DFT results

Q: What does r²SCAN give for Ti₃ReRh₂ (space group P4/mmm)?
A: The atomic volume is 14.9 Å^3/atom.

Q: What does r2SCAN+rVV10 give for YZr₄N₄ (space group Cm)?
A: The atomic volume is 13.9 Å^3/atom.

Q: What does r2SCAN+U give for NaZn(SO4)F (space group C2/c)?
A: The atomic volume is 11.6 Å^3/atom.

Q: What does r²SCAN give for W₂N₃ (space group Cm)?
A: The atomic volume is 10.9 Å^3/atom.

Task: estimate the r²SCAN result for Y10Ge3Si3 (space group P-62m).
Answer: atomic volume 25.0 Å^3/atom

Q: What does r²SCAN give for BaSn₃O₄ (space group P3̄m1)?
A: The atomic volume is 23.4 Å^3/atom.

Q: What does r2SCANh give for PbMg₇Cd₄Zn₄S₁₆ (space group I4̄)?
A: The atomic volume is 23.1 Å^3/atom.

Q: What does r2SCANh give for LiSr₃Zr₄(AsO₄)₈ (space group P1)?
A: The atomic volume is 15.1 Å^3/atom.

Q: What does r²SCAN give for Rh2Al5 (space group P63/mmc)?
A: The atomic volume is 15.1 Å^3/atom.

Q: What does r²SCAN give for Sc₂OsPb (space group Fm3̄m)?
A: The atomic volume is 19.5 Å^3/atom.

Q: What does r²SCAN give for BaZnIn₃ (space group I4mm)?
A: The atomic volume is 27.4 Å^3/atom.

Task: estimate the r2SCAN+rVV10 result for AgMg₂GaTe₄ (space group I4̄2m).
Answer: atomic volume 31.8 Å^3/atom

Task: estimate the r2SCAN+rVV10 result for La₂BiN (space group P4/nmm).
Answer: atomic volume 27.5 Å^3/atom

Q: What does r²SCAN give for W2Al (space group I4/mcm) (no spin)?
A: The atomic volume is 15.2 Å^3/atom.

Experimentally, RbK2TbV2O8 (P-3m1) has a volume of 17.04 Å³/atom (diffraction).
Task: estimate the r2SCAN+rVV10 result for RbK₂TbV₂O₈ (space group P3̄m1).
Answer: atomic volume 16.4 Å^3/atom

Q: What does r2SCAN+rVV10 give for Pd₂Cu₅ (space group Cmmm)?
A: The atomic volume is 12.4 Å^3/atom.

Q: What does r²SCAN give for InGaAsP (space group R3m)?
A: The atomic volume is 24.3 Å^3/atom.

Task: estimate the HSE result for CuZn₃Ni₃₆O₄₀ (space group P1̄).
Answer: atomic volume 9.2 Å^3/atom

As measured, BaY6Si3B6O24F2 (P3) has a volume of 10.99 Å³/atom (diffraction).
Q: What does HSE give for BaY₆Si₃B₆O₂₄F₂ (space group P3m1)?
A: The atomic volume is 10.9 Å^3/atom.

Task: estimate the r²SCAN result for HeLa₁₆ (space group P3m1) (NM calculation).
Answer: atomic volume 35.7 Å^3/atom

Task: estimate the r2SCAN+U result for In₁₁VMo₁₂O₄₈ (space group Cmmm).
Answer: atomic volume 11.9 Å^3/atom

Q: What does HSE give for K2LiNbO4 (space group P21/c)?
A: The atomic volume is 18.0 Å^3/atom.

Task: estimate the r²SCAN result for Ho2Au3Al4Si2 (space group Cmmm).
Answer: atomic volume 18.8 Å^3/atom

Q: What does r²SCAN give for Mg₃Ru₂O₇ (space group Cmc2₁)?
A: The atomic volume is 10.3 Å^3/atom.